Calculated properties

compound  symmetry  case  functional  remark  result  experimental value
rubidium hexachlorozirconate  R-3, rhombohedral  -  HSEsol  -  calculated minimum direct band gap 4.788 eV  -
TiPd<sub>7</sub>  I4/mmm, tetragonal  -  r2SCAN meta-GGA  -  formation energy per atom -0.39 eV per atom  -
In<sub>2</sub>B<sub>3</sub>N<sub>5</sub>  I-4m2, tetragonal  at 2 GPa  DFT (PBEsol)  -  lowest ω<sub>opt</sub>(Γ) (< 0 if imaginary) 37.11 cm⁻¹  -
LiNiP  P4/nmm, tetragonal  on the lattice of RhNiP  HISS  -  density of states within about 0.2 eV of the Fermi energy 0.470 states/eV per atom  -
La<sub>2</sub>RhGa  Amm2, orthorhombic  -  SevenNet-l3i5 (machine-learned potential)  doubtful: it relaxed to a cell whose proportions differ from the given one's by over 8%  lowest ω<sub>opt</sub>(Γ) (< 0 if imaginary) 56.61 cm⁻¹  -
Na<sub>2</sub>LaScSeS<sub>3</sub>  Pm, monoclinic  on the lattice of Na2YScSeS3  AM05  -  calculated minimum direct band gap 1.530 eV  -
Sr2SbAs5  Cm  -  r2SCAN meta-GGA  -  formation energy per atom -0.67 eV per atom  -
zircon lutetium vanadate  -  +1.6% biaxial strain in the (001) plane  r2SCAN+rVV10  -  average volume per atom 12.9 Å^3/atom  unstrained LuVO4 (I41/amd): volume 12.80 Å³/atom (298 K, diffraction)
SFWO  Fm-3m, cubic  -  r2SCAN meta-GGA  -  average volume per atom 12.4 Å^3/atom  Sr2FeWO6 (P21/c): volume 12.57 Å³/atom (diffraction)
In3AlS6  Cm  +2.4% shear strain between [100] and [010]  rVV10  doubtful: the cells may differ in a second way, such as a distortion that only some of them made, so their differences needn't come from the stated change  lowest ω<sub>opt</sub>(Γ) (< 0 if imaginary) 19.28 cm⁻¹  -
TaNb<sub>5</sub>N<sub>6</sub>  P-62m, hexagonal  -  r2SCAN meta-GGA  -  density of states within about 0.4 eV of the Fermi energy 0.190 states/eV per atom; maximum phonon frequency at Γ (simulation cell) 666.4 cm⁻¹; mixing energy relative to NbN and TaN in the P63/mmc structure -2.979 meV atom⁻¹  -
C2GeSi7  R3m  -  r2SCAN meta-GGA  -  average volume per atom 16.2 Å^3/atom  -